formula; symmetry; case; functional; remark; average volume per atom [A^3/atom]; observed
GaYO3; R-3c; -; DFT (PBE); -; 11.3; -
NaZn2BO3F2; C2; pressurized to 5 GPa; DFT (PBEsol); -; 10.6; -
CsRbI2; P4/mmm; -; DFT (PBEsol); -; 43.9; -
In2AsP; P3m1; -; GFN1-xTB (tight binding); -; 27.2; -
GaSc3O6; Cm; -; DFT (PBE); -; 11.9; -
LaSnAlTiO6; F-43m; [111] axis strained uniaxially by +1%; DFT (PBE); -; 11.7; -
B33 ZrNi; Cmcm; -0.8% (001) biaxial strain; EAM (force field); doubtful: it relaxed to a cell whose proportions differ from the given one's by over 8%; 15.7; unstrained ZrNi (Cmcm): volume 16.65 Å³/atom (diffraction)
SiGe; P2_1; -; PET-OMat-S (machine-learned potential); -; 22.0; -
PdPBr; P2_12_12_1; -0.5% (100) biaxial strain; DFT (PBE); -; 21.7; -
SrIn2P2; P6_3/mmc; [0001] axis strained uniaxially by -3%; MACE-MPA-0 (machine-learned potential); -; 26.5; unstrained SrIn2P2 (P63/mmc): volume 25.86 Å³/atom (90 K, diffraction)
HfSiO4; Ima2; [100] axis strained uniaxially by -0.5%; SevenNet-0 (machine-learned potential); -; 25.4; unstrained HfSiO4 (I41/amd): volume 10.73 Å³/atom (diffraction)
WTiSi2; Pmc2_1; -; DFT (PBEsol); -; 14.2; -